DFT results

## ferroelectric LiTaO3 (R3c)
TASK results
calculated widest gap near the Fermi level: 4.943 eV
calculated gap between filled and empty levels: 4.943 eV
experiment: band gap = 4.8 eV

## Ga4AlN5 (Imm2), B substituting for Ga (site 2 of 2), 12.5% B
HISS results
calculated widest gap near the Fermi level: 4.764 eV
calculated gap between filled and empty levels: 4.764 eV
experiment: Al0.2Ga0.8N (alloy, P63mc): optical gap = 3.88 eV (film, 298 K, n-type, on sapphire, transmission cut-off near 320 nm, optical transmission)

## YBiO3 (C2/c), Sn_{Bi} center, 1 in every 8 substituted
HISS results
remark: doubtful
calculated widest gap near the Fermi level: 2.090 eV
experiment: YBiO3 (defective fluorite-type cubic, Fm-3m): smallest direct gap = 3.6 eV (film, spectroscopic ellipsometry and optical transmission)

## Cd3Zn2S4Te (C2), Ag_{Cd} center (site 1 of 3), 1 in every 9 substituted
BEEF-vdW results
remark: doubtful: the moment doesn't fit the electron count, so bands are partly filled on this k-mesh
calculated widest gap near the Fermi level: 0.234 eV
calculated gap between filled and empty levels: 0.000 eV

## Mg6Cd9Bi2Se13 (P1), two solute atoms near each other
BEEF-vdW results
calculated widest gap near the Fermi level: 0.608 eV
calculated gap between filled and empty levels: 0.608 eV

## TiSn3S6Se2 (C2)
HSE06 results
calculated widest gap near the Fermi level: 1.001 eV
calculated gap between filled and empty levels: 1.001 eV

## ordered In1.5Al0.5O3 (R-3), Zn_{Al} center (site 1 of 2), 1 in every 4 substituted
HSE06 results
remark: doubtful: the cells may be in different spin or electronic states, so their differences needn't come from the stated change
calculated widest gap near the Fermi level: 2.401 eV
calculated gap between filled and empty levels: 0.462 eV

## MoSTe (Pnma)
HSE06+D3(BJ) results
calculated widest gap near the Fermi level: 1.297 eV
calculated gap between filled and empty levels: 1.297 eV

## TaNbO5 (P2/m), S_{O} center (site 4 of 6), 1 in every 20 substituted
HSE12s results
calculated widest gap near the Fermi level: 2.600 eV
calculated gap between filled and empty levels: 2.600 eV

## BaCa2MgSi2O8 (P-3)
PBEsol results
calculated widest gap near the Fermi level: 5.184 eV
calculated gap between filled and empty levels: 5.184 eV

## CaH2PbO2Br2 (Cm), N substituting for O (3-fold site), 1 in 8
GW (G₀W₀@r2SCAN) results
remark: doubtful
calculated widest gap near the Fermi level: 2.098 eV

## bismuth disulfide (C2/m), Te_{Bi} center (site 1 of 2), 1 in every 12 substituted
r2SCAN+D3(BJ) results
calculated widest gap near the Fermi level: 0.975 eV
calculated gap between filled and empty levels: 0.000 eV
experiment: BiS2 (monoclinic high-pressure phase, C2/m): band gap = 1.1 eV (powder, UV-Vis-NIR spectroscopy)

## Al2BAs3 (I-4m2), neutral Al vacancy, 30-atom cell
LDA results
remark: doubtful: the moment doesn't fit the electron count, so bands are partly filled on this k-mesh
calculated widest gap near the Fermi level: 0.337 eV
calculated gap between filled and empty levels: 0.000 eV

## BaCo2F6 (P-31m), Fe_{Co} center, 1 in every 6 substituted
PBEsol results
remark: doubtful
calculated widest gap near the Fermi level: 1.018 eV

## K2LaO6I (Fm-3m), neutral O vacancy, 40-atom cell
LDA results
calculated widest gap near the Fermi level: 1.606 eV
calculated gap between filled and empty levels: 1.606 eV

## SnSi6C7 (R3), N_{C} center (next to 3 Si), 7.14% N doping
HSE06 results
calculated widest gap near the Fermi level: 2.293 eV
calculated gap between filled and empty levels: 0.000 eV

## MgSe2 (R-3m), Se_{Mg}^0 center, cell size N_atoms = 24
mTASK results
remark: doubtful: the cell's symmetry or starting geometry may have kept it from a lower structure
calculated widest gap near the Fermi level: 0.532 eV
calculated gap between filled and empty levels: 0.000 eV

## indium sulfide (Fddd), V_{In}^0 center (site 1 of 2), cell size N_atoms = 40
B3PW91 results
remark: doubtful
calculated widest gap near the Fermi level: 1.196 eV
calculated gap between filled and empty levels: 1.196 eV
experiment: undoped In2S3 (β, I41/amd): band gap = 2.1 eV (indirect)

## CsNbP2O8 (C2/m)
HSE06 results
calculated widest gap near the Fermi level: 4.260 eV
calculated gap between filled and empty levels: 4.260 eV

## K2SnZrSe4 (P2/m)
HSE06 results
calculated widest gap near the Fermi level: 0.382 eV
calculated gap between filled and empty levels: 0.382 eV

## Zr3GeO8 (I-42m), Rh_{Zr} center (8-fold site), 1 in every 6 substituted
sX-LDA results
remark: doubtful
calculated widest gap near the Fermi level: 1.690 eV

## YSc3In2N6 (P2/m)
AM05 results
calculated widest gap near the Fermi level: 0.742 eV
calculated gap between filled and empty levels: 0.742 eV

## Bi2Se3O10 (C2/c), As_{Bi} center, 1 in every 4 substituted
vdW-DF-cx results
calculated widest gap near the Fermi level: 3.582 eV
calculated gap between filled and empty levels: 3.582 eV

## CsRbSn2O3 (R-3m), V_{Sn}^0 center, cell size N_atoms = 28
r²SCAN results
remark: doubtful: the moment doesn't fit the electron count, so bands are partly filled on this k-mesh
calculated widest gap near the Fermi level: 1.822 eV
calculated gap between filled and empty levels: 0.000 eV